Computed values

| Crystal | Symmetry | lab value | Functional | Volume [Å³/atom] |
|---|---|---|---|---|
| TaNiB2 | Pnma | volume 9.58 Å³/atom (diffraction) | r²SCAN+rVV10 | 9.4 |